With r2SCAN+rVV10, with independent particles, we obtain for BiTeY [P4/nmm, no. 129] an Im(ñ) of the film at 193 nm of 2.13 and a Re(ñ) of the film at 193 nm of 1.23. Calculations on Cr2MgSe4 [Fd-3m, no. 227] with DFT-r2SCAN yield a shear modulus G of 29 GPa and an elastic modulus of 77 GPa. With HSE06 with independent particles, we obtain for potassium chromate [Pnma, no. 62] an Abbe number from the HSE06 band structure of 21.2, a HSE06 high-frequency dielectric constant in the independent-particle approximation of 3.28 and a HSE06 absorption coefficient at 193 nm of 51.53 per μm. Calculations on Cu2InAlS4 [I-42m] with DFT-HSE06 yield a calculated direct gap Eg^dir of 1.76 eV. Calculations on SrRh2Ga3 [Cmcm] with DFT-r2SCAN yield an average volume per atom of 18.7 A^3/atom. Calculations on Ga2O5Ti [Pnma, no. 62] with DFT-r2SCAN yield a calculated VBM–CBM gap of 3.03 eV. Calculations on AlFe3Si2 [P4/mmm, no. 123] with DFT-r2SCAN yield an average volume per atom of 10.5 A^3/atom. Calculations on Hf3N6W [Cmc2_1, no. 36] with Boltzmann equation in r2SCAN yield a relative coherence contribution to the lattice thermal conductivity at 300 K (BTE, r2SCAN) of 6.33 %, a lattice thermal conductivity anisotropy ratio κ_max/κ_min at 300 K (BTE, r2SCAN) of 1.74, a worst-direction phonon thermal conductivity kph at 300 K (Boltzmann transport, r2SCAN) of 4.13 W/m-K, an average frequency-normalised phonon linewidth at 300 K (Boltzmann transport, r2SCAN) of 1.64 %, an average lattice thermal conductivity at 300 K from the Boltzmann transport equation with r2SCAN of 5.93 W/m-K and an average lattice thermal conductivity at 300 K for a grain size of 20 nm (r2SCAN) of 2.48 W/m-K. Calculations on LiNbO3-type magnesium titanate (temperature: 300, mass of: Ti, mass: 92.9) with Boltzmann equation in r2SCAN, with Ti's mass set to 92.9 yield a directionally averaged κL at 300 K from the r2SCAN phonon BTE with one element's mass altered of 11.29 W/m-K, a phonon thermal conductivity κph in the highest-κ direction at 300 K, from the Boltzmann equation with r2SCAN and a modified mass for one element of 11.58 W/m-K, a minimum over directions of the lattice thermal conductivity κl at 300 K from r2SCAN Boltzmann transport with mass substitution on one element of 11.15 W/m-K, a r2SCAN-BTE phonon thermal conductivity anisotropy factor (highest/lowest direction) at 300 K after changing the atomic mass of one element of 1.04, a κ_lat (avg., isotopically pure, 300 K, r2SCAN-BTE, mass of one element modified) of 11.44 W/m-K and a r²SCAN BTE mode-averaged phonon linewidth normalized by frequency at 300 K with mass substitution on one element of 1.50 %. Calculations on nickel metasilicate [C2/c, no. 15] with DFT-HSE06 (remark: without scattering by spins) yield a lattice contribution to the a-axis thermal conductivity at 300 K (HSE06 + BTE) of 4.08 W/m-K, a HSE06 phonon thermal conductivity in the b direction at 300 K from Boltzmann transport theory of 3.30 W/m-K, a component of the lattice thermal conductivity tensor along c at 300 K (DFT-HSE06, BTE) of 7.68 W/m-K, an isotropic average of κl at 300 K in the absence of isotopic disorder (HSE06 Boltzmann transport calculation) of 5.12 W/m-K and a phonon thermal conductivity in the direction of highest conductivity at 300 K from HSE06 Boltzmann transport calculations of 7.94 W/m-K. Calculations on FeO7Sb3 [C222_1, no. 20] with DFT-r2SCAN yield a volumetric mass density of 6.34 g/cm^3, an energy relative to competing phases of 237 meV per atom and an energy of cohesion of 4.21 eV per atom. With DFT-r2SCAN, we obtain for Ni9O10 [P-1, no. 2] an incompressibility of 196 GPa. With r2SCANh, we obtain for ordered InAs0.25P0.75 [Amm2, no. 38] an average volume per atom of 26.2 A^3/atom. Calculations on Ca3O4Zn [P4/mmm, no. 123] with an independent-particle absorption spectrum (r2SCAN+rVV10, shifted to HSE06's gap) (remark: by direct transitions alone, 0.33 eV above the indirect gap) yield an absorption onset (α = 1 μm⁻¹) of 4.35 eV. With perturbation theory (r2SCAN), we obtain for AgInMg2Te4 [I-42m, no. 121] an ε∞ (AMSET input) of 6.7. Calculations on HfO4V [C2/m, no. 12] with r2SCAN+DMFT at 600 K with no U on the anions yield a photon energy at α = 5 × 10⁴ cm⁻¹ for an insulator in DMFT of 3.8 eV, a DMFT solar absorptance of a 200 nm film of 26.7 %, an optical absorption coefficient α at λ = 633 nm (DMFT) of 1.1 per μm and a reflectivity at 633 nm (DMFT) of 13 %. With DFT-r2SCAN, we obtain for C4InNb8 [C2/m, no. 12] an average volume per atom of 14.6 A^3/atom. With DFT-r2SCAN, we obtain for AlCuTe4Zn2 [I-4, no. 82] a volumetric mass density of 5.43 g/cm^3, an energy relative to competing phases of 1 meV per atom and an energy of cohesion of 2.93 eV per atom. With DFT-HSE06, we obtain for La2(CN2)NCl [Cmmm] a phonon thermal conductivity in the direction of highest conductivity at 300 K from HSE06 Boltzmann transport calculations of 4.67 W/m-K. Calculations on La2Rh3Ga5 [Ibam] with DFT-r2SCAN yield a phonon-limited electrical resistivity at 300 K in the lowest-resistivity direction of 65.21 μΩ·cm. Calculations on Ba2InTe5Y [Cmc2_1, no. 36] with DFT-HSE06 yield a calculated VBM–CBM gap of 1.47 eV. In experiments on it, the band gap is 1.36 eV (powder, diffuse reflectance). Calculations on InLuO3 [Ibca, no. 73] with DFT-HSE06 yield a calculated direct gap Eg^dir of 3.60 eV and a calculated band gap including spin-orbit coupling of 3.59 eV. With DFT-r2SCAN, we obtain for SrPtGe2 [Cmcm] a transport spin polarization (negative if minority spins dominate) of 0.00 %, a minimum plasma frequency over all directions of 3.70 eV, a largest principal plasma frequency of 4.78 eV, a resistivity–mean free path product of 18.3 10⁻¹⁶ Ω m², a ρ × λ (best axis) of 16.4 10⁻¹⁶ Ω m² and a highest ρλ among the transport axes of 24.1 10⁻¹⁶ Ω m². Calculations on mercury(II) tellurite [P-1, no. 2] with DFT-r2SCAN yield an incompressibility of 32 GPa.